Computed values

- Hf3Zr2S10 (space group C2/m): rev-vdW-DF2 formation enthalpy -1.7 eV/atom
- GeSiO4 (space group I41md), Sb substituting for Ge, 1 in 6: DFT (PBE) (remark: doubtful: it includes the strain energy of another functional's geometry) ΔE$_{sub}$ 3.5 eV
- CoTi (space group R$\bar{3}$m, No. 166): DFT (PBE) formation enthalpy -0.4 eV/atom; vs expt.: CoTi (Pm-3m): formation enthalpy -82.6 kJ/mol (298 K, direct synthesis calorimetry)
- ordered Mg$_{0.5}$Zn$_{0.125}$Hg$_{0.375}$Se$_{0.25}$Te$_{0.75}$ (space group Cm, No. 8): MACE-MPA-0 (machine-learned potential) formation enthalpy -0.6 eV/atom
- ordered Zn$_{0.5}$Hg$_{0.5}$S$_{0.5}$Te$_{0.5}$ (space group P3m1, No. 156), (11$\bar{2}$0) face, slab thickness = 4.3 Å: PET-OMat-S (machine-learned potential) surface formation energy 0.1 J m⁻²
- ordered W$_{0.25}$Mo$_{0.75}$S$_2$ (space group P$\bar{6}$m2, No. 187): PBE+D3(BJ) G$_{Hill}$ 46.28 GPa, Young's modulus E in the Hill approximation 111.6 GPa, elastic stiffness constant C$_{11}$ 236.7 GPa, elastic stiffness constant C$_{12}$ 54.85 GPa
- Nb$_2$SC MAX phase (space group P6$_3$/mmc, No. 194), (11$\bar{2}$0) face, slab thickness = 8.2 Å: DFT (PBE) DOS within ~0.2 eV of E$_F$ 0.522 states/eV per atom
- ordered MoS$_{1.5}$Se$_{0.5}$ (space group P3m1, No. 156): optB88-vdW calculated max. energy gap near E$_F$ 0.689 eV, calculated gap between the highest occupied and lowest unoccupied levels 0.689 eV; vs expt.: MoS1.5Se0.5 (alloy, P63/mmc): optical gap 1.79 eV (1 layer, photoluminescence)
- Ta$_2$O$_5$ (space group Cmmm, No. 65), (010) face, slab thickness = 13.0 Å: PBE0@PBE calculated band gap E$_g$ 3.5 eV; vs expt.: Ta2O5 (phase not stated): band gap 4.0 eV (n-type)
- Al$_4$CuPt (space group P4/mmm, No. 123), neutral native Pt interstitial, 24-atom supercell: r²SCAN+rVV10 DOS within ~0.4 eV of E$_F$ 0.316 states/eV per atom
- HgCdS2 (space group P63mc), (10-10) surface, 3.6 Å film: HSE06@PBE calculated minimum direct energy gap 2.164 eV
- ordered Sc$_{0.6}$In$_{0.4}$N (space group I4/mmm, No. 139), (110) face, slab thickness = 6.8 Å: SevenNet-l3i5 (machine-learned potential) surface formation energy 0.9 J m⁻²
- ordered W$_{0.5}$Mo$_{0.5}$Se$_{1.75}$Te$_{0.25}$ (space group P3m1, No. 156): HSE06@PBE calculated max. energy gap near E$_F$ 1.075 eV, calculated gap between the highest occupied and lowest unoccupied levels 1.075 eV
- Li$_3$As (space group P6/mmm, No. 191), (11$\bar{2}$0) face, slab thickness = 6.8 Å: r²SCAN+D3(BJ) electron affinity χ 3.1 eV
- In$_5$Th$_3$ (space group Cmcm, No. 63), Hg incorporated on the In sublattice (site 2 of 3), 1 of 20 replaced: r2SCAN meta-GGA DOS within ~0.4 eV of E$_F$ 0.503 states/eV per atom
- Al$_6$Co$_2$RhRu$_3$ (space group Cmmm, No. 65): LAK calculated band gap E$_g$ 0.0 eV
- Al$_8$YK (space group C2/m, No. 12), (010) face, slab thickness = 8.6 Å: DFT (PBE) (remark: doubtful: it includes the strain energy of another functional's geometry) surface formation energy 0.7 J m⁻²
- PtNiCo$_2$Nb$_2$Si$_4$ (space group C222, No. 21): DFT (PBE) (remark: doubtful: it includes the strain energy of another functional's geometry) NbCoNiSi$_2$–NbCoPtSi$_2$ mixing energy (I$\bar{4}$m2 endmembers as reference) -3.384 meV per atom
- SnLi$_2$N$_2$ (space group P$\bar{3}$m1, No. 164), (10$\bar{1}$1) face, slab thickness = 5.0 Å: MACE-MPA-0 (machine-learned potential) surface formation energy 0.8 J m⁻²
- CuTe, P incorporated on the Te sublattice in a sheet, dopant: P, 25%: DFT (PBE) (remark: doubtful) DOS within ~0.4 eV of E$_F$ 0.380 states/eV per atom
- beta1-ZnPd, (101) face, slab thickness = 17.7 Å: DFT (PBE) (remark: doubtful) DOS within ~0.2 eV of E$_F$ 0.276 states/eV per atom
- SnS$_2$ (space group Fd$\bar{3}$m, No. 227), (001) face, slab thickness = 7.8 Å: DFT (PBEsol) electron affinity χ 5.0 eV; vs expt.: SnS2 (2H polytype, hexagonal layered, P-3m1): electron affinity 4.16 eV (single crystal, (001) face, 300 K, IPES and XPS secondary electron cut-off)
- wurtzite InN (space group P63mc), (11-20) surface, 7.1 Å film: DFT (PBE) electron affinity χ 4.8 eV; vs expt.: InN (P63mc): electron affinity 5.8 eV (approximate)
- Hf$_8$N$_5$ (space group P$\bar{4}$m2, No. 115), C incorporated on the N sublattice (site 3 of 4), 1 of 10 replaced: rev-vdW-DF2 (remark: doubtful: it includes the strain energy of another functional's geometry) ΔE$_{sub}$ 1.7 eV